First-principles data

Crystal  Symmetry  Case  Method  Remark  Maximum zone-center phonon frequency (no LO-TO splitting) [cm⁻¹]  observed
CaHfF6  Fm-3m  -  GGA-PBEsol  without LO-TO splitting  631  -
monoclinic ordered Zn0.5Hg0.5BiAs  #6  -  PET-OMat-S (machine-learned potential)  without LO-TO splitting  151  -
tetragonal Sr2Sc2Si2O  #139  -  r²SCAN  without LO-TO splitting  389  -
rhombohedral ordered Mg0.5Cd0.5S0.75Se0.25  #160  -  GGA-PBEsol  without LO-TO splitting  365  -
Ti4N2AsSb  P-6m2  -  GGA-PBEsol  without LO-TO splitting  573  -
orthorhombic RhIn2  #36  -3% uniaxial strain along [001]  GGA-PBEsol  without LO-TO splitting  234  -
rhombohedral Pb3GeO8  #148  -  r²SCAN  without LO-TO splitting  649  -
orthorhombic LiAgTe  #67  -  MACE-MPA-0 (machine-learned potential)  without LO-TO splitting  311  -
monoclinic silica (SiO2)  #14  -  GGA-PBEsol  without LO-TO splitting  1190  SiO2 (P42/mnm): highest zone-centre phonon = 966.2 cm⁻¹ (Raman)
orthorhombic Sr2CuSi  #38  -  MACE-MPA-0 (machine-learned potential)  without LO-TO splitting  254  -
Pb2GeSSe2  Imm2  on the lattice of Pb2SnSSe2  GGA-PBEsol  without LO-TO splitting  179  -
tetragonal ordered HgGe0.5Si0.5As2  #82  +1% uniaxial strain along [001]  PET-OMat-S (machine-learned potential)  without LO-TO splitting  343  -
α-cadmium diphosphide  -  -  HSE  without LO-TO splitting  477  CdP2 (P43212): highest zone-centre phonon = 465.7 cm⁻¹ (single crystal, infrared reflectance)
rhombohedral CdSb2PbO6  #146  -  r²SCAN  without LO-TO splitting  676  -
tetragonal HfPtPdAu  #119  -  BEEF-vdW  without LO-TO splitting  159  -
rhombohedral barium orthovanadate (Ba3V2O8)  #166  -  r²SCAN  without LO-TO splitting  872  -